Computed values

| Compound | Symmetry | Case | Method | Remark | Result | observed |
|---|---|---|---|---|---|---|
| IrIn2 | Fm-3m, no. 225 | - | BEEF-vdW | - | elastic stiffness c44 31.50 GPa; Hill-averaged Poisson ratio 0.357; polycrystalline longitudinal sound velocity 3.633 km/s; transverse sound velocity v_t of the polycrystalline aggregate 1.713 km/s; θ_D from the mean sound velocity 203.5 K | - |
| K2Ca2SbBi | P4mm, no. 99 | - | rSCAN | - | calculated energy gap 1.63 eV | - |
| ordered Sn0.5Si3.5Ge3C | R3m, no. 160 | - | r²SCAN | - | enthalpy of formation 0.24 eV/atom | - |
| Re2IrNi3Ga2 | P-4m2, no. 115 | - | r²SCAN | - | enthalpy of formation 0.03 eV/atom | - |
| Rh2Pd3 | R-3m | +0.8% uniaxial strain along [1-100] | r²SCAN | - | density of states N(E) averaged over approximately E_F ± 0.2 eV 1.667 states/eV per atom; energy relative to the unstrained structure 0.561 meV per atom; longitudinal stress in uniaxial tension (+) or compression (−) 1.734 GPa | - |
| NbW3S4Se4 | Imm2 | - | rVV10 | - | atomic volume 20.4 Å3/atom | - |
| Ta2Hf5 | C2/m, no. 12 | - | PBEsol | - | atomic volume 20.3 Å3/atom | - |
| ZrSn2PtS8 | P3m1, no. 156 | - | AK13 | - | calculated E_g^dir 1.657 eV | - |
| Cs2ThI6 | Fm-3m | - | PBEsol | without LO-TO splitting | highest optical phonon frequency at Γ 151 cm⁻¹ | - |
| CoPd2 | Cmcm, no. 63 | - | LDA | - | density of states N(E) averaged over approximately E_F ± 0.2 eV 1.162 states/eV per atom; electron spin polarization in an energy window around E_F -67.38 %; maximum site-projected spin moment 1.923 Bohr magnetons | - |
| MgSc2Ir | P4/mmm, no. 123 | - | r²SCAN | - | cell parameter a 3.139 angstrom; c lattice constant 8.305 angstrom; density ρ 6.220 g/cm^3; nearest-neighbor distance averaged over all atoms 2.865 angstrom; smallest first-neighbour distance of iridium 2.774 angstrom; longest Ir bond length in the first coordination shell 2.774 angstrom | - |
| MgNbRuAl | F-43m, no. 216 | - | LDA | - | isotropic shear modulus μ (Hill approximation) 74.71 GPa; modulus of elasticity (Hill average) 196.1 GPa; elastic stiffness c11 227.6 GPa; elastic stiffness c12 147.4 GPa; elastic stiffness c44 113.2 GPa | - |
| Mn3Au11 | C2/m | - | SevenNet-l3i5 (machine-learned potential) | - | enthalpy of formation -0.07 eV/atom | - |
| SiCl4 | I-43m | - | HSE06+D3 | - | cell parameter a 7.159 angstrom; density ρ 1.538 g/cm^3; nearest-neighbor distance averaged over all atoms 2.016 angstrom; smallest first-neighbour distance of chlorine 2.016 angstrom; longest Cl bond length in the first coordination shell 2.016 angstrom | SiCl4 (phase not stated): density 1.9 g/cm³ (176 K, solid) |
| CaScZn2Ge2 | P-3m1, no. 164 | - | MACE-MPA-0 (machine-learned potential) | - | enthalpy of formation -0.51 eV/atom | - |
| C4N5S3 | P-1 | +2% biaxial strain in the (100) plane | r2SCAN+D3(BJ) | - | atomic volume 13.8 Å3/atom | unstrained C4N5S3 (P-1): volume 14.26 Å³/atom (293 K, diffraction) |